According to AM05, LiAlSi [F-43m, No. 216] has a polycrystalline longitudinal sound velocity of 8.428 km s⁻¹, an isotropic aggregate V_S of 5.321 km s⁻¹ and an elastic Debye temperature θ_D of 673.9 K.
According to HSEsol, MnCo2Pb [Fm-3m] has a theoretical band gap of 0.00 eV.
According to DFT (PBEsol), SrAl4O7 [C2/c] has a volume of 13.1 A^3/atom. Experiment gives it a volume of 13.03 Å³/atom (diffraction).
At the LAK level, LaScAuSi2 [I-4m2, No. 119] shows an electronic DOS in a window of about ±0.2 eV centered on the Fermi energy of 0.480 states/eV per atom.
According to HSE06 hybrid DFT, Zn3HfTi2N6 [C2/m, No. 12] has a volume of 10.2 A^3/atom.
According to DFT-LDA, Rb2Ag2ThO4 [C2/m] has a m_h* (harmonic average over directions) of 1.613 m_0.
At the PET-OMat-S (machine-learned potential) level, K2SnMg2Te4 [C2/m, No. 12] shows a volume of 35.8 A^3/atom.
At the DFT (PBEsol) level, FrLuTe2 [P63/mmc, No. 194] shows a theoretical band gap of 1.14 eV.